DFT results

SevenNet-l3i5 (machine-learned potential) predicts that Cs2NaP in P63/mmc has an atomic volume of 39 A^3/atom.
DFT (r2SCAN) predicts that Cd3Be2STe4 in Imm2, no. 44 (at 6 GPa) has an atomic volume of 25 A^3/atom.
TM gives monoclinic zirconium oxide (at 10 GPa) an atomic volume of 11 A^3/atom. Experimentally, ZrO2 (P21/c) at ambient pressure has a volume of 11.72 Å³/atom (diffraction).
DFT (PBEsol) gives Sc2GeTe in R-3m, no. 166 an atomic volume of 22 A^3/atom.
vdW-DF3-opt2 predicts that boron(III) chloride (BCl3) in P63/m, no. 176 has an atomic volume of 24 A^3/atom. In experiments on it, the volume is 26.21 Å³/atom (diffraction).
r2SCAN+D3(BJ) gives PtS2Cl2 in C2/m, no. 12 (+0.8% [010] uniaxial strain) an atomic volume of 21 A^3/atom.
MACE-MPA-0 (machine-learned potential) predicts that Ti3ZrN4O2 in Cm, no. 8 has an atomic volume of 12 A^3/atom.
DFT (r2SCAN) gives NaInO2 in P63/mmc an atomic volume of 13 A^3/atom.